DFT results

Q: What does HSE06 give for a (110)-oriented VPtGa surface (I4mm, no. 107) (t_film = 9.8 Å)?
A: The workfunction is 4.39 eV.

Task: estimate the MACE-MPA-0 (machine-learned potential) result for Cd4Zr3ScBi4 (I-42m, no. 121).
Answer: K0 48 GPa

Q: What does r2SCAN+SOC give for Au6Sn2Bi3Sb (Amm2, no. 38)?
A: The D(E) averaged from about 0.4 eV below to about 0.4 eV above EF is 0.413 states/eV per atom.

Task: estimate the HISS+SOC result for a (001)-oriented lanthanum scandate surface (P2_1/m, no. 11) (t_film = 19.2 Å).
Answer: theoretical smallest direct gap 5.466 eV
When bulk LaScO3 (Pnma) is measured, the band gap is 6.0 eV (onset of optical conductivity).

Task: estimate the r2SCAN+D3(BJ)-ATM result for molybdenum at a substitutional site (site 2 of 2) in 4H-germanium (sublattice concentration 1/32).
Answer: theoretical E_LUMO − E_HOMO 0.163 eV

Q: What does WC give for a (10-10)-oriented Mg3Y3Rh2Zn surface (P-62m, no. 189) (t_film = 19.2 Å) (remark: doubtful: it includes the strain energy of another functional's geometry)?
A: The surface formation energy is 1.39 J/m^2.

Q: What does r2SCAN+rVV10 give for an indium dopant on a gold site in Pt2Au2Cu3 (P-1, no. 2) (sublattice concentration 1/8) (remark: doubtful: it includes the strain energy of another functional's geometry)?
A: The substitutional energy is -0.64 eV.

Task: estimate the PBEsol result for Rb2PdPtO4 (Amm2, no. 38).
Answer: wavenumber of the lowest-lying optical phonon at the Brillouin zone centre (negative if imaginary) 59.44 cm^-1

Task: estimate the r2SCAN result for a neutral cadmium antisite on the antimony site in La2Cd2PSbO2 (P4mm, no. 99) (32-atom supercell).
Answer: theoretical E_LUMO − E_HOMO 0.000 eV

Task: estimate the LDA+SOC result for RuSn2 (I4/mcm, no. 140).
Answer: volume per atom 18.9 Å^3/atom
Experimentally, it has a volume of 19.37 Å³/atom (diffraction).

Q: What does r2SCAN give for a nitrogen dopant on an oxygen site in Sr2Ti2AsSbOF2 (I4mm, no. 107) (sublattice concentration 1/4)?
A: The unit-cell edge length a is 4.084 Å, the lattice constant c is 20.10 Å, the average distance from the dopant site to its 4 nearest neighbors is 2.006 Å and the ΔV_atom/V_atom is -0.105 %.

Task: estimate the HSE06 result for Ti5Re2Mo (Pmm2, no. 25).
Answer: theoretical bandgap 0.00 eV

Task: estimate the HISS+SOC result for rhombohedral perovskite LaCuO3.
Answer: D(E) averaged from about 0.4 eV below to about 0.4 eV above EF 0.167 states/eV per atom

Task: estimate the HSE06 result for a (100) film of CaScTaIr2 (about 9 Å thick).
Answer: theoretical bandgap 0.00 eV

Q: What does N12-SX give for a (11-20)-oriented Cd2Zn2S3Te surface (R3m, no. 160) (t_film = 10.1 Å)?
A: The conduction band minimum below the vacuum level is 3.41 eV.

Task: estimate the r2SCAN+SOC result for ordered Ta0.8Nb0.2Ir (P4/mmm, no. 123) (remark: doubtful: it includes the strain energy of another functional's geometry).
Answer: enthalpy of formation -0.63 eV atom⁻¹